Calculated properties

| Formula | Space group | Case | Method | Cell volume per atom [Å^3/atom] | measured |
|---|---|---|---|---|---|
| ordered In0.5Ga0.5Sb | P3m1, No. 156 | (0001) biaxial strain, ε = +2% | PET-OMat-S+D3(BJ) (machine-learned potential) | 32.9 | - |
| Ti2CrMoAl12 | P4/mmm, No. 123 | - | PET-OMat-S (machine-learned potential) | 15.3 | - |
| SnN | Fm-3m, No. 225 | - | PBE | 15.1 | - |
| α-boron suboxide | - | - | SCAN | 7.3 | volume 7.34 Å³/atom (diffraction) |
| CuBiSCl2 | Cmcm, No. 63 | uniaxially strained by -2% along [010] | PBE | 22.4 | unstrained CuBiSCl2 (Cmcm): volume 21.81 Å³/atom (diffraction) |
| SbVSe4 | P-6m2, No. 187 | - | PBE+D3(BJ) | 22.3 | - |
| rutile chromium dioxide | - | (110) biaxial strain, ε = -0.8% | PBEsol | 9.2 | unstrained CrO2 (P42/mnm): volume 9.50 Å³/atom (diffraction) |
| ordered Sc0.75In0.25N | C2/c, No. 15 | - | PBE | 11.9 | - |
| ordered CdS0.6Se0.4 | R3m, No. 160 | - | PET-MAD-S 1.6 (machine-learned potential) | 26.7 | - |
| Mo9PtNiCu | P4mm, No. 99 | - | PBEsol | 14.5 | - |
| LiAg2O6 | P321, No. 150 | - | PBEsol | 10.3 | - |
| AlGeN2 | P6_3/mmc, No. 194 | - | MACE-MPA-0 (machine-learned potential) | 11.9 | - |